Simulation summary

PBEsol gives Ti$_4$CSb$_2$P in P$\bar{3}$m1, trigonal a bulk resistivity at room temperature of 53.0 μΩ-cm.
LDA predicts that ordered Ta$_{0.5}$Nb$_{0.5}$Ni$_3$ in Cmmm, orthorhombic has a formation enthalpy of -0.38 eV per atom.
r2SCAN predicts that TiAl3 in P63/mmc has a formation enthalpy of -0.36 eV per atom. Experiment gives TiAl3 (I4/mmm) a formation enthalpy of -148 kJ/mol (at 298 K, by direct reaction calorimetry).
r2SCAN gives 1T-vanadium disulfide (+2.25% shear strain between [11-20] and [0001]) a total magnetic moment per atom of 0.33 μ_B/atom.